{"compound": "Al2 Au1 Ca1", "space_group": "Cmcm", "method": "PET-MAD-S 1.6 (machine-learned potential)", "shear modulus (VRH average) [GPa]": 42.10, "Hill Young's modulus E_H [GPa]": 105.2, "Poisson's ratio (Hill)": 0.250, "longitudinal sound speed in the polycrystalline material [km s⁻¹]": 4.580, "polycrystalline shear wave velocity [km s⁻¹]": 2.646, "θ_D from elastic constants [K]": 321.7}
{"compound": "Se2 Te6 Ti1 Zr3", "space_group": "P2/m", "system": "2D form, 2 layers", "method": "r²SCAN+D3(BJ)", "cleavage energy E_cl [J m-2]": 0.37}
{"compound": "La1 O6 Pt1 Sb1", "space_group": "P312", "method": "vdW-DF2", "remark": "doubtful: it includes the strain energy of another functional's geometry", "ΔE_f [eV/atom]": -1.96}
{"compound": "I4 In2 Sr1", "space_group": "C2/m", "system": "(100) facet, 12.2 Å film", "method": "r²SCAN+D4", "ionisation energy [eV]": 5.83}
{"compound": "divanadium trisulfide", "space_group": "R-3c", "method": "HSE", "DOS within ~0.2 eV of E_F [states/eV per atom]": 0.206}
{"compound": "B2 P1 Sb1", "space_group": "R3m", "system": "(11-20) facet, 6.9 Å film", "method": "HSE", "remark": "doubtful: it includes the strain energy of another functional's geometry", "specific surface energy [J m-2]": 1.26}
{"compound": "Br1 Cs2 Hf1 I5", "space_group": "I4mm", "system": "substitutional Te impurity at the Br site, 1 in 4", "method": "r²SCAN", "substitution energy [eV]": 2.84}
{"compound": "Al1 As2 Ga5 P4", "space_group": "Cm", "method": "SCAN+rVV10", "remark": "doubtful: it includes the strain energy of another functional's geometry", "ΔE_f [eV/atom]": -0.45}
{"compound": "Ga1 Se2 Te1 Y4", "space_group": "P2/m", "system": "neutral Y vacancy (next to 1 Ga, 3 Se and 2 Te), 32-atom cell, from the pure elements", "method": "vdW-DF3-opt2", "remark": "doubtful: it includes the strain energy of another functional's geometry", "E_f [eV]": 1.98}
{"compound": "Ge2 Si1", "space_group": "P-3m1", "system": "substitutional As impurity at the Si site (next to 3 Ge and 1 Si), 1 in 12", "method": "HSE", "calculated widest DOS gap near the Fermi level E_F [eV]": 0.661, "calculated energy separation between the highest filled and lowest empty states [eV]": 0.000}
{"compound": "Al1 As1 In2 N2", "space_group": "Imm2", "system": "substitutional Hg impurity at the In site, 1 in 10", "method": "r²SCAN", "lattice parameter along the a axis [Å]": 3.614, "unit-cell edge length b [Å]": 10.61, "lattice parameter c [Å]": 5.402, "avg. dopant–NN distance (3 neighbors) [Å]": 2.356, "ΔV/V (per-atom volumes) [%]": 0.273}
{"compound": "SrH2S2", "space_group": "P-3m1", "system": "sheet, 2 layers", "method": "r²SCAN+D4", "hole effective mass (harmonic mean over directions) [m0]": 0.850}
{"compound": "C6 Mo1 Si4 W1", "space_group": "P3m1", "system": "substitutional Al impurity at the Si site (site 1 of 4), 1 in 16", "method": "r²SCAN", "lattice parameter along the a axis [Å]": 3.109, "lattice parameter c [Å]": 16.14, "avg. dopant–NN distance (4 neighbors) [Å]": 1.998, "ΔV/V (per-atom volumes) [%]": 0.692}
{"compound": "Al1 Pt3 Si4 Y2", "space_group": "P-4m2", "system": "neutral Pt on the Y site, 30-atom cell", "method": "r²SCAN-L", "DOS within ~0.4 eV of E_F [states/eV per atom]": 0.310}
{"compound": "Al3 Fe4 Ni1", "space_group": "Cmmm", "method": "HISS", "calculated VBM–CBM gap [eV]": 0.00}
{"compound": "In2 Mg1 Rh1", "space_group": "Cmcm", "method": "GGA-PBEsol", "θ_D from elastic constants [K]": 191.5}
{"compound": "Ag2 Ba1 S1 Si1 Te3", "space_group": "Cm", "system": "substitutional Sb impurity at the Si site, 1 in 4", "method": "HSE", "substitution energy [eV]": 1.71}
{"compound": "rhombohedral lanthanum aluminum oxide", "method": "PBE0", "calculated widest DOS gap near the Fermi level E_F [eV]": 6.260, "calculated energy separation between the highest filled and lowest empty states [eV]": 6.260, "measured": "band gap = 5.6 eV (single crystal, optical measurement)"}
{"compound": "Al2 Co1 Cu2", "space_group": "R3m", "system": "substitutional Si impurity at the Al site (next to 9 Al and 3 Co), 1 in 14", "method": "r²SCAN", "lattice parameter along the a axis [Å]": 2.680, "lattice parameter c [Å]": 30.79, "avg. dopant–NN distance (12 neighbors) [Å]": 2.645, "ΔV/V (per-atom volumes) [%]": -0.625}
{"compound": "As2 Se1 Zn4", "space_group": "Cmcm", "system": "substitutional Ge impurity at the As site (6-fold site), 1 in 8", "method": "HSE", "remark": "doubtful: it includes the strain energy of another functional's geometry", "substitution energy [eV]": 1.74}
{"compound": "C2 Hf1 Ta1 V1", "space_group": "R3m", "system": "neutral Hf vacancy, 35-atom cell", "method": "DFT-LDA", "DOS within ~0.4 eV of E_F [states/eV per atom]": 0.491}
{"compound": "Cu3Au-type TiPt3", "system": "substitutional Lu impurity at the Ti site, 1 in 8", "method": "optB88-vdW", "remark": "doubtful: it includes the strain energy of another functional's geometry", "substitution energy [eV]": -1.18}
{"compound": "As4 Ga6 N1 Sb1", "space_group": "Cm", "system": "neutral Ga vacancy (site 3 of 6), 36-atom cell", "method": "r²SCAN+SOC", "DOS within ~0.4 eV of E_F [states/eV per atom]": 0.113}
{"compound": "K8CaSe9", "space_group": "Cm", "system": "middle pair", "method": "N12", "remark": "doubtful: it includes the strain energy of another functional's geometry", "pair association energy (negative favors association) [eV]": -0.462}
{"compound": "Mo4 S4 Se6 W1", "system": "substitutional Sb impurity at the Se site (site 1 of 6) in a sheet, 1 in 12", "method": "r²SCAN", "max. atomic spin moment m_s [μ_B]": 0.199}
{"compound": "Sc3AuO", "space_group": "I4/mcm", "system": "neutral Au vacancy, 30-atom cell", "method": "r²SCAN", "mean outward relaxation of the nearest neighbours around the defect [Å]": -0.063, "maximum host-atom displacement Δr_max [Å]": 0.130}
{"compound": "ordered Ge0.5Si0.5O2", "space_group": "P2221", "system": "neutral O vacancy (next to 1 Ge and 1 Si), 24-atom cell, from the pure elements", "method": "DFT-LDA", "remark": "doubtful: it includes the strain energy of another functional's geometry", "E_f [eV]": 4.24}
{"compound": "beta-UCdO4", "system": "(010) facet, 3.5 Å film", "method": "GGA-PBEsol", "ionisation energy [eV]": 6.69}
{"compound": "Co1 Rh1 Ti1 Zn1", "space_group": "F-43m", "system": "neutral Rh on the Co site, 32-atom cell, from the pure elements", "method": "PET-OMat-S (machine-learned potential)", "E_f [eV]": -0.86}
{"compound": "LaYIrGa", "system": "(010) film, about 10 Å thick (on the ordered crystal's own axes)", "method": "HISS+SOC", "DOS within ~0.2 eV of E_F [states/eV per atom]": 0.562}
{"compound": "Y2RuIn3", "space_group": "P63/mmc", "system": "(10-10) surface, 5.0 Å film", "method": "GGA-PBEsol", "work function φ [eV]": 3.40}
{"compound": "indium trifluoride", "space_group": "R-3c", "system": "substitutional Mg impurity at the In site, under -1.5% of biaxial strain in the (0001) plane, 1 in 8", "method": "GGA-PBEsol", "M_tot per cell [μ_B]": 1, "max. atomic spin moment m_s [μ_B]": 0.138}